Calculated properties

titanium silicide (TiSi), (100) film, thickness of about 7 Å, with substitution of the outermost Ti by Nb; DFT-PBEsol; WF: 3.9 eV
monoclinic ordered GeS0.5Se0.5 (space group P2_1/m, #11), Ge-site Al (next to 2 S and 1 Se), site fraction 1/16; DFT (LDA); calculated largest gap near EF: 0.341 eV; calculated E_gap (HOMO-LUMO): 0.000 eV [experiment: undoped GeS0.5Se0.5 (alloy, Pnma): band gap = 1.28 eV (optical absorption)]
monoclinic lithium niobium oxide (LiNbO3) (space group C2/c, #15), (001) facet, 9.8 Å thick layer; DFT (r2SCAN); ionization potential (IP): 6.5 eV
rhombohedral yttrium aluminum oxide (YAlO3) (space group R-3c, #167), (11-20) facet, 10.6 Å thick layer; HSE06@PBE; calculated direct band gap: 5.660 eV
wurtzite ZnSe (space group P6_3mc, #186), (10-10) facet, 6.9 Å thick layer; DFT-PBE; ionization potential (IP): 5.7 eV [experiment: ZnSe (phase not stated): ionisation energy = 6.82 eV (photothreshold)]
rhombohedral nickel bromide (NiBr2) (space group R-3m, #166), Ni-site In, doped with 25% indium; LDA (VWN); cell spin magnetic moment: 5.015 Bohr magnetons; largest atomic spin magnetic moment: 1.226 Bohr magnetons
hexagonal close-packed Rh, (11-20) facet, 5.5 Å thick layer; DFT (LDA); density of electronic states g(E) within roughly 0.2 eV on either side of the Fermi level: 2.130 states/eV per atom
RuFe2Ni (space group P4/mmm), (110) surface, 6.3 Å film; DFT (r2SCAN); density of electronic states g(E) within roughly 0.2 eV on either side of the Fermi level: 0.620 states/eV per atom; spin polarization near the Fermi level: -37.71 %; largest atomic spin magnetic moment: 3.330 Bohr magnetons